Simulation summary

Compound, Space group, System, Theory, Remark, Result, experiment
Ag5Cu, Cmmm, "(001) biaxial strain, ε = +3%", r2SCAN, "doubtful: the k-mesh, or the interpolation on it, may be too coarse", N(E) within ~0.2 eV of E_F 0.261 states/eV per atom, -
Al4InN8Sb3, R3m, -, PBEsol, -, calculated bandgap 0.00 eV, -
Zr4CuIn3, P4/mmm, on the lattice of Zr4AuIn3, PBEsol, -, bulk modulus B 95 GPa, -
Pt5Zn3, Cmmm, -, MS0, -, cell volume per atom 14.1 Å3/atom, -
MgS2V, C2/m, -, r2SCAN, -, cell volume per atom 16.9 Å3/atom, -
ordered ZnS0.6Se0.4, R3m, -, vdW-DF2, -, cell volume per atom 22.7 Å3/atom, -
C4H9PO4Se, Pc, under 2 GPa pressure, rVV10, -, cell volume per atom 10.0 Å3/atom, -
Pb3Si2Sn5, Imm2, "(010) biaxial strain, ε = -3%", r2SCAN, -, distance from silicon to the furthest atom in its first coordination sphere 2.714 angstrom; strain along the (010) plane normal 2.685 %, -
C32H34N2O2S2, P-1, at 1.5 GPa, rVV10, doubtful: the cell isn't fully relaxed; without LO-TO splitting, top zone-centre optical mode 3165 cm^-1, -
C, Fd-3m, -, PBEsol, -, ΔE (vs. C2/m phase) -169.3 meV atom⁻¹, -
GaN2Y, R-3m, -, r2SCAN, -, cell volume per atom 12.0 Å3/atom, -
Pt, Fm-3m, -, WC, -, N(E) within ~0.2 eV of E_F 1.833 states/eV per atom; average Fermi velocity 4.247 10⁵ m/s, -
Al2CaO6Si, Cc, -, HSE06+BSE, -, refractive index at 589 nm including excitonic effects 1.774, "Al2CaO6Si (clinopyroxene, C2/c): refractive index = 1.735 (at 589 nm, greatest principal value)"
F6NaRe, R-3m, -, SevenNet-l3i5 (machine-learned potential), -, cell volume per atom 14.7 Å3/atom, -
GeHfTa, I4/mmm, -, SCAN+rVV10, doubtful: it includes the strain energy of another functional's geometry, enthalpy of formation -0.65 eV/atom, -
C6CuF5, Cmcm, -, r2SCAN+D3(BJ), -, enthalpy of formation -0.67 eV/atom, -
Ni2RuSi5Ti2, I4mm, "ordering with I4mm symmetry, 69% of pairs unlike", r2SCAN+rVV10, -, enthalpy of formation -0.43 eV/atom, -
VPt3, Pmmn, -, SevenNet-0 (machine-learned potential), -, bulk modulus B 257 GPa, -
D019 AlTi3, -, "(10-10) biaxial strain, ε = +2.4%", HSE06, -, cell volume per atom 16.9 Å3/atom, "unstrained AlTi3 (P63/mmc): volume = 16.72 Å³/atom (300 K, diffraction)"
As2Cu2U, P-3m1, -, PBEsol, -, calculated bandgap 0.00 eV, -
Cr3Cu2S8Ta, R-3m, -, SevenNet-0 (machine-learned potential), not the ground state, bulk modulus B 91 GPa, -
C8H7BrO2Ru, P-1, -, rVV10, -, cell volume per atom 11.8 Å3/atom, "volume = 12.71 Å³/atom (298 K, diffraction)"
Al2AsGaIn3N5, Cm, -, SCAN+rVV10, -, N(E) within ~0.4 eV of E_F 0.077 states/eV per atom, -
CNb2Pb, P6_3/mmc, -, revTPSS, -, N(E) within ~0.2 eV of E_F 0.429 states/eV per atom, -